First-principles data

Q: What does vdW-DF2 give for Li₂CuS₂ (No. 115) (ordering with P4̄m2 symmetry, 33% of pairs unlike)?
A: The volume is 18.1 Å³ per atom.

Q: What does SevenNet-l3i5 (machine-learned potential) give for ordered MgTe₀.₂₅Se₀.₂₅S₀.₅ (No. 8)?
A: The volume is 26.6 Å³ per atom.

Task: estimate the PBE+D3(BJ) result for InOBr (No. 59) (uniaxial strain ε = +1.5% along [010]).
Answer: volume 21.8 Å³ per atom

Task: estimate the PET-MAD-S 1.6 (machine-learned potential) result for NaIO2F2 (Cmcm) (-1.2% biaxial strain in the (010) plane).
Answer: volume 15.2 Å³ per atom
When unstrained NaIO2F2 (Cmcm) is measured, the volume is 15.43 Å³/atom (293 K, diffraction).

Task: estimate the DFT (r2SCAN) result for WO3 (P4/nmm).
Answer: volume 14.0 Å³ per atom
Experimentally, it has a volume of 13.83 Å³/atom (diffraction).

Task: estimate the PBE+D3 result for CaMgAsI (No. 25) (biaxially strained by +1.5% in the (001) plane).
Answer: volume 36.1 Å³ per atom

Q: What does GFN1-xTB (tight binding) give for CoSi (No. 194) (NiAs-type input structure)?
A: The volume is 12.9 Å³ per atom.

Q: What does MACE-MPA-0 (machine-learned potential) give for NbAs (No. 109)?
A: The volume is 17.5 Å³ per atom.
In experiments on it, the volume is 17.39 Å³/atom (diffraction).

Q: What does DFT-PBE give for LiCrRu₂ (No. 225) (biaxially strained by +0.5% in the (001) plane)?
A: The volume is 12.4 Å³ per atom.

Q: What does PBE+U give for GdPd₆As₄ (No. 187)?
A: The volume is 17.4 Å³ per atom.

Q: What does DFT-PBEsol give for 2H-BaMnO₃ (No. 194) (biaxially strained by +1.5% in the (0001) plane)?
A: The volume is 13.9 Å³ per atom.
In the lab, unstrained BaMnO3 (P63/mmc) shows a volume of 13.54 Å³/atom (diffraction).

Q: What does DFT-PBEsol give for NaCl-type CaSe (uniaxial strain ε = -0.75% along [110])?
A: The volume is 25.2 Å³ per atom.

Q: What does DFT-PBE give for HfZr₂CN₂ (No. 156) (biaxially strained by -3% in the (112̄0) plane)?
A: The volume is 11.8 Å³ per atom.

Q: What does PET-OMAD-S (machine-learned potential) give for HfNb2N3 (P4/mmm) (at 4.5 GPa)?
A: The volume is 10.7 Å³ per atom.

Task: estimate the DFT-PBE result for RuCoPtSi₆ (No. 44).
Answer: volume 14.7 Å³ per atom

Task: estimate the rev-vdW-DF2 result for WZrSeTe3 (P3m1) (-1.5% uniaxial strain along [1-100]).
Answer: volume 26.4 Å³ per atom

Q: What does DFT-PBE give for CaAl₂TiO₆ (No. 155)?
A: The volume is 9.9 Å³ per atom.

Q: What does PET-OMat-S (machine-learned potential) give for AgY2Ge2 (P4/mbm)?
A: The volume is 21.9 Å³ per atom.

Task: estimate the DFT-PBEsol result for CaZrC₄ (No. 2) (biaxially strained by +2.4% in the (001) plane).
Answer: volume 12.9 Å³ per atom

Q: What does SevenNet-0 (machine-learned potential) give for WMoC2 (Pmm2) (+0.8% uniaxial strain along [010])?
A: The volume is 10.6 Å³ per atom.

Q: What does DFT (r2SCAN) give for cubic perovskite CaVO₃ (remark: doubtful)?
A: The volume is 10.9 Å³ per atom.

Q: What does WC give for AlAs?
A: The volume is 22.9 Å³ per atom.
Experiment gives it a volume of 22.67 Å³/atom (diffraction).

Q: What does SevenNet-0 (machine-learned potential) give for ordered Mg₀.₅Zn₀.₅S (No. 115)?
A: The volume is 21.7 Å³ per atom.

Task: estimate the r2SCAN+D4 result for CuSiO₃ (No. 31).
Answer: volume 11.8 Å³ per atom
Experiment gives CuSiO3 (R-3) a volume of 15.50 Å³/atom (diffraction).